Simulation summary

Hf3C2N (I4/mmm) by GGA-PBEsol → a-axis lattice constant 3.229 angstrom, lattice constant c 13.72 angstrom, density ρ 13.31 g/cm³, average nearest-neighbor distance 2.275 angstrom, minimum interatomic distance 2.266 angstrom
ordered GaTe$_{0.25}$Se$_{0.75}$ (P3m1, #156) by PBE+D3(BJ) → a-axis lattice constant 3.853 angstrom, lattice constant c 16.22 angstrom
In$_{2}$NS (R$\bar{3}$m, #166) by GGA-PBE → a-axis lattice constant 3.627 angstrom, lattice constant c 18.34 angstrom
NiCoSi$_{4}$ (R$\bar{3}$m, #166) by GGA-PBE → a-axis lattice constant 3.803 angstrom, lattice constant c 18.66 angstrom
NaSmS2 (R-3m) by DFT-LDA → a-axis lattice constant 3.996 angstrom, lattice constant c 19.13 angstrom, density ρ 4.473 g/cm³, average nearest-neighbor distance 2.774 angstrom, minimum interatomic distance 2.743 angstrom; vs expt.: a = 4.056, c = 19.87 Å (α-NaFeO2 type, X-ray diffraction)
LiCuIn$_{2}$Se$_{4}$ (I$\bar{4}$, #82) by GGA-PBEsol → a-axis lattice constant 5.828 angstrom, lattice constant c 11.72 angstrom
ordered LuTa$_{0.5}$Nb$_{0.5}$O$_{4}$ (P2, #3) by GGA-PBEsol → a-axis lattice constant 5.052 angstrom, lattice constant b 5.357 angstrom, lattice constant c 5.230 angstrom
TiMoS$_{4}$ (P$\bar{6}$m2, #187), Sb incorporated on the S sublattice (next to 3 Mo), 1 in 16 by r²SCAN+D3(BJ) → a-axis lattice constant 3.276 angstrom, lattice constant c 11.95 angstrom, average distance from the impurity site to the 3 nearest atoms 2.754 angstrom, ΔV/V (per-atom volumes) 0.424 %
β-Ti3Au (Pm-3n), Ag substituting for Au, 1 in 8 by r²SCAN → a-axis lattice constant 5.093 angstrom, average distance from the impurity site to the 12 nearest atoms 2.861 angstrom, ΔV/V (per-atom volumes) 0.237 %
cubic GaAs by r²SCAN → a-axis lattice constant 5.670 angstrom; vs expt.: a = 5.64 Å (298 K)
pyrochlore Y$_{2}$Ge$_{2}$O$_{7}$ (Fd$\bar{3}$m, #227), Bi incorporated on the Ge sublattice, 1 in 8 by GGA-PBE → a-axis lattice constant 10.14 angstrom, average distance from the impurity site to the 6 nearest atoms 2.199 angstrom, ΔV/V (per-atom volumes) 3.698 %
MgZn2Te3 (Cm), Al substituting for Mg (site 2 of 2), 16.7% Al by r²SCAN → a-axis lattice constant 16.31 angstrom, lattice constant b 4.397 angstrom, lattice constant c 10.52 angstrom, average distance from the impurity site to the 4 nearest atoms 2.665 angstrom, ΔV/V (per-atom volumes) 0.016 %
MnCoNi$_{2}$ (F$\bar{4}$3m, #216) by GGA-PBEsol → a-axis lattice constant 5.596 angstrom, density ρ 8.766 g/cm³, average nearest-neighbor distance 2.423 angstrom, minimum interatomic distance 2.423 angstrom
MnPS$_{3}$ (C2/m, #12) by r²SCAN+rVV10 (remark: not the ground state) → a-axis lattice constant 6.045 angstrom, lattice constant b 10.47 angstrom, lattice constant c 6.775 angstrom, density ρ 2.951 g/cm³, average nearest-neighbor distance 2.142 angstrom, interaxial angle β in the conventional cell 107.1 degrees; vs expt.: a = 6.077, b = 10.524, c = 6.796 Å (on the paper's own axes)
MnVO$_{4}$ (Cmmm, #65), Ti incorporated on the vanadium sublattice, 12.5% Ti by GGA-PBEsol → a-axis lattice constant 6.295 angstrom, lattice constant b 6.345 angstrom, lattice constant c 2.817 angstrom, average distance from the impurity site to the 6 nearest atoms 1.938 angstrom, ΔV/V (per-atom volumes) 0.564 %
ordered Mg$_{0.25}$Cd$_{0.75}$O (P$\bar{4}$3m, #215) by GGA-PBEsol → a-axis lattice constant 4.937 angstrom
ZrPtSi (Pnma, #62), Ti incorporated on the Zr sublattice, 25% Ti by GGA-PBE → a-axis lattice constant 6.592 angstrom, lattice constant b 3.897 angstrom, lattice constant c 7.557 angstrom, average distance from the impurity site to the 15 nearest atoms 3.024 angstrom, ΔV/V (per-atom volumes) -2.244 %
MnP-type PtGe (Pnma) by GGA-PBEsol → a-axis lattice constant 5.741 angstrom, lattice constant b 3.696 angstrom, lattice constant c 6.099 angstrom, density ρ 13.74 g/cm³, average nearest-neighbor distance 2.488 angstrom, average distance from Pt to its 10 nearest neighbors 2.736 angstrom; vs expt.: a = 5.732, b = 3.701, c = 6.088 Å (diffraction, on the paper's own axes)
Mo$_{5}$Ge$_{3}$ (I4/mcm, #140), In incorporated on the Ge sublattice (next to 2 Ge and 8 Mo), 16.7% In by GGA-PBE → a-axis lattice constant 10.00 angstrom, lattice constant c 5.045 angstrom, average distance from the impurity site to the 10 nearest atoms 2.762 angstrom, ΔV/V (per-atom volumes) 3.261 %
Cd$_{2}$MnS$_{3}$ (P3m1, #156), Se incorporated on the S sublattice (next to 3 Cd and 1 Mn), 1 in 12 by GGA-PBE (remark: not the ground state) → a-axis lattice constant 4.137 angstrom, lattice constant c 10.09 angstrom, average distance from the impurity site to the 4 nearest atoms 2.608 angstrom, ΔV/V (per-atom volumes) 1.133 %
SnSi$_{2}$Ge$_{3}$ (P3m1, #156), Ga incorporated on the Sn sublattice, 1 in 4 by GGA-PBEsol → a-axis lattice constant 4.006 angstrom, lattice constant c 9.990 angstrom, average distance from the impurity site to the 4 nearest atoms 2.434 angstrom, ΔV/V (per-atom volumes) -2.167 %
Ge2STe (R3m), N substituting for S, 14.3% N by rev-vdW-DF2 → a-axis lattice constant 3.973 angstrom, lattice constant c 20.64 angstrom, average distance from the impurity site to the 3 nearest atoms 1.972 angstrom, ΔV/V (per-atom volumes) -1.404 %
ordered InP$_{0.2}$Sb$_{0.8}$ (R3m, #160), Si incorporated on the Sb sublattice (site 4 of 4), 1 in 12 by r²SCAN → a-axis lattice constant 4.508 angstrom, lattice constant c 55.67 angstrom, average distance from the impurity site to the 4 nearest atoms 2.586 angstrom, ΔV/V (per-atom volumes) -1.824 %
NbW$_{2}$C$_{2}$N (P3m1, #156), S incorporated on the N sublattice, 1 in 4 by DFT-LDA → a-axis lattice constant 2.934 angstrom, lattice constant c 8.603 angstrom, average distance from the impurity site to the 6 nearest atoms 2.314 angstrom, ΔV/V (per-atom volumes) 3.449 %